Task: estimate the PBEsol result for rhombohedral Al1 In1 O3 (R3c) (+1.5% isotropic strain within the (11$\bar{2}$0) plane).
Answer: strain normal to the (11-20) plane -1.006 %

Task: estimate the PBEsol result for Co2Cu3Al2 (R3m) (+1% biaxial strain in the (0001) plane).
Answer: lattice constant a 2.636 Å, lattice constant c 42.43 Å, density 7.074 g/cm³, mean distance to the nearest neighbour 2.503 Å, shortest distance from Co to its first shell of neighbours 2.426 Å and longest distance from Co to its first shell of neighbours 2.636 Å

Task: estimate the GFN1-xTB (tight binding) result for cubic W (tungsten) (Im$\bar{3}$m) (+1% isotropic strain within the (001) plane).
Answer: energy relative to the unstrained cell 4.510 meV/atom and mean in-plane stress, positive in tension 3.908 GPa

Q: What does r2SCAN give for O3-NaRuO$_2$ ([0001] axis strained by -4.5%, remaining dimensions unchanged)?
A: The net moment is 0.25 μB per atom.

Task: estimate the r2SCAN+D4 result for orthorhombic Cd2 Mg2 S3 Te1 (Pmmm) (at 8 GPa).
Answer: volume 19.3 Å³ per atom

Q: What does LDA give for trigonal Mo3 S7 Se1 V1 (P3m1)?
A: The net moment is 0.00 μB per atom.

Task: estimate the B3LYP result for SbNbS4 (I-4).
Answer: theoretical smallest direct gap 1.433 eV

Task: estimate the PBE result for rhombohedral Al1 Ga3 O6 (R3) (+2% (0001) biaxial strain, out-of-plane dimension fixed) (remark: doubtful).
Answer: energy relative to the unstrained cell 12.34 meV/atom

Q: What does PBEsol+D3 give for a two-dimensional structure of In1 Sb3 Te6 (remark: doubtful: it includes the strain energy of another functional's geometry)?
A: The energy of formation is -0.07 eV per atom.

Task: estimate the HSE06 result for hexagonal gallium nitride.
Answer: theoretical smallest direct gap 3.243 eV
When it is measured, the band gap is 3.44 eV (wurtzite, 300 K).

Task: estimate the PBE+U result for monoclinic Cr2 O7 Si1 Sr2 (P2$_1$).
Answer: largest spin moment on one atom 2.890 μB

Q: What does r2SCAN give for Ge3Si (P3m1) (+0.75% biaxial strain in the (0001) plane)?
A: The theoretical smallest direct gap is 0.373 eV.

Task: estimate the PBEsol result for a two-dimensional structure of Cl1 Cr1 P1 (in-plane uniaxial ε = +3%, ⊥ shortest lattice translation, other dimensions kept constant).
Answer: largest spin moment on one atom 2.169 μB, energy relative to the unstrained cell 5.302 meV/atom and uniaxial stress, positive in tension 1.645 N/m

Q: What does PBE+D3(BJ) give for monoclinic Mo1 Se4 Ta1 (Cm) (-1% isotropic strain within the (100) plane)?
A: The volume is 19.9 Å³ per atom.

Q: What does LDA give for trigonal Ge1 Si2 (P3m1)?
A: The mean electron mass is 0.26 electron masses.

Q: What does PBE+D3 give for rhombohedral Hg1 P1 Se2 (R$\bar{3}$m) (at 1.5 GPa)?
A: The theoretical band gap is 0.00 eV.

Q: What does PBEsol give for tetragonal Cu1 La1 Mo2 O6 (P4/mmm)?
A: The theoretical band gap is 0.00 eV.

Q: What does PBEsol give for trigonal Cd2 Mg1 Te8 Zn5 (P3m1)?
A: The mean electron mass is 0.08 electron masses.

Q: What does PET-OMat-S (machine-learned potential) give for tetragonal Mn2 O1 S1 (P$\bar{4}$m2)?
A: The volume is 18.1 Å³ per atom.

Task: estimate the r2SCAN result for monoclinic Ga1 N3 Sc1 Y1 (Pm).
Answer: energy of formation -1.36 eV per atom

Q: What does PET-OMAD-S+D3(BJ) (machine-learned potential) give for rhombohedral K$_3$SbSe$_4$ (potassium tetraselenoantimonate) (R3c) (remark: doubtful)?
A: The energy of formation is -0.85 eV per atom.

Task: estimate the GW (G₀W₀@PBE) result for parascandolaite (potassium magnesium fluoride).
Answer: theoretical band gap 11.31 eV

Task: estimate the LDA result for trigonal Se5 Te3 Ti3 Zr1 (P3m1).
Answer: volume 23.1 Å³ per atom

Q: What does optB88-vdW give for AuCu3-type YIn$_3$?
A: The volume is 25.2 Å³ per atom.
Experimentally, it has a volume of 24.33 Å³/atom (diffraction).

Q: What does r2SCAN+D3(BJ) give for trigonal Ga1 In1 P1 Sb1 (P3m1) (+1% isotropic strain within the (0001) plane)?
A: The volume is 27.2 Å³ per atom.

Q: What does PBE+D3(BJ) give for a two-dimensional structure of Bi1 Sb3 Se3 Te3 (uniaxially strained in-plane by +3%, normal to a shortest lattice vector) (remark: doubtful)?
A: The electron affinity is 4.94 eV.

Task: estimate the PBE+D3(BJ) result for CrVS4 (P2/m) (-3% biaxial strain in the (001) plane).
Answer: longest distance from V to its first shell of neighbours 2.315 Å and strain normal to the (001) plane 2.746 %

Q: What does PBEsol give for Ru2Rh (Cmcm) (-1% biaxial strain in the (100) plane)?
A: The theoretical band gap is 0.00 eV.

Q: What does rev-vdW-DF2 give for h-boron nitride (uniaxial strain ε = +0.75% along [0001])?
A: The lowest optical phonon at the zone centre (negative if imaginary) is 33.88 cm⁻¹.

Q: What does r2SCAN give for trigonal Cd4 S3 Se3 Zn2 (P3m1)?
A: The hole mass (harmonic mean over directions) is 0.379 m_e.

Task: estimate the PBE result for TaNbO5 (P2/m) (+0.75% biaxial strain in the (001) plane).
Answer: energy relative to the unstrained cell 0.161 meV/atom and mean in-plane stress, positive in tension 0.432 GPa

Q: What does PBEsol give for BaCaTi2O6 (Cmcm) (remark: doubtful)?
A: The hole mass (harmonic mean over directions) is 2.017 m_e.